the Bethe-Salpeter equation (on r2SCAN's bands) run on two-layer pseudowollastonite (CaSiO₃) finished: BSE-calculated electron–hole binding energy of the lowest-lying spin-singlet exciton = 0.829 eV, exciton singlet–triplet splitting = 121.1 meV, f_osc (first bright exciton, optimal polarization) = 1.45 per nm³, total oscillator strength f_tot of the first bright exciton = 0.48 per nm³, offset above S1 of the lowest singlet exciton that is not optically dark = 0.000 meV, splitting between the lowest singlet and the lowest bright exciton = 254 meV
r2SCAN run on Cu₂ZnSiSe₂S₂ [P1, No. 1], temperature: 300 finished: lattice contribution to the thermal conductivity at room temperature, maximized over direction (Boltzmann equation, r2SCAN functional) = 5.19 W m-1 K-1, lattice contribution to the thermal conductivity at room temperature (directional average, single isotope per element, r2SCAN + BTE) = 5.06 W m-1 K-1, four-phonon scattering fraction for heat-carrying modes at room temperature from the Boltzmann transport equation with r2SCAN = 9.9 %, phonon mean free path at which the normalized cumulative κL reaches 0.5 (BTE with r2SCAN, T = 300 K) = 135.7 nm, r2SCAN phonon thermal conductivity in the a direction at room temperature from Boltzmann transport theory = 4.93 W m-1 K-1, b-axis lattice thermal conductivity at room temperature from the Boltzmann transport equation with r2SCAN = 5.01 W m-1 K-1
Boltzmann equation in r2SCAN run on chalcopyrite AgGaSe₂ finished: off-diagonal fraction κOD/κL at room temperature (BTE, r2SCAN) = 15.00 %, max-to-min anisotropy ratio of the phonon thermal conductivity at room temperature from r²SCAN BTE calculations = 1.15, 300 K lattice thermal conductivity (LTC) in the lowest-κ direction from r2SCAN Boltzmann transport calculations = 0.74 W m-1 K-1, mean ratio of phonon line width to phonon frequency at room temperature (DFT-BTE, r2SCAN) = 5.10 %, average lattice thermal conductivity at room temperature (r2SCAN) = 0.80 W m-1 K-1 [measured: thermal conductivity 1 W/(m K) (chalcopyrite)]
r2SCAN+DMFT at 600 K with a fixed double counting, paramagnetic, with an assumed rate for phonons run on CrFeP [Pnma] finished: dc resistivity ρ at T = 600 K (DMFT) = 347 μΩ·cm, thermopower at 600 K from DMFT = 6.4 uV/K
HSE06 run on Cu₃TaTeSe₂S [Cm, No. 8] finished: atomic volume = 24 Å3/atom
optB88-vdW run on orthorhombic Bi₂S₃ finished: atomic volume = 26 Å3/atom [measured: volume 25.11 Å³/atom (diffraction)]
r2SCAN run on Mn₂Co₃Al [P-3m1, No. 164] finished: atomic volume = 11 Å3/atom
PBEsol, on the structure from r2SCAN+U, of the electrons alone, at long wavelengths run on Bi₂MgMnO₆ [R3, No. 146] finished: n_PBEsol = 2.773, PBEsol-calculated refractive-index anisotropy Δn = 0.118
HSE06 run on GeSi₂O₆ [C2/c, No. 15] finished: calculated energy band gap = 6.6 eV
r2SCAN run on IrGeAs [P2₁/c, No. 14] finished: atomic volume = 17 Å3/atom
AMSET without the carriers' screening of phonons (r2SCAN's bands fitted to HSE06's, with spin-orbit coupling) run on TlInS₂-III [P6₃/mmc, No. 194] finished: AMSET-calculated electron mobility μe at 900 K = 18 cm2/V·s, maximum n-type power factor at 900 K (AMSET) = 7.5 μW/(cm K²), n-type Seebeck coefficient S (10¹⁹ cm⁻³, 900 K, AMSET) = -344 uV/K, peak dimensionless figure of merit for electron carriers at 900 K with an assumed phonon thermal conductivity κph = 0.47, electron mobility μe at 900 K along the second-highest-mobility axis (AMSET) = 20 cm2/V·s, electron POP scattering rate at 900 K (undoped crystal) = 276.2 per ps
r2SCAN+rVV10 run on NaSn₄Te₅ [Immm, No. 71], (105) face finished: surface energy per unit area = 0.3 J m-2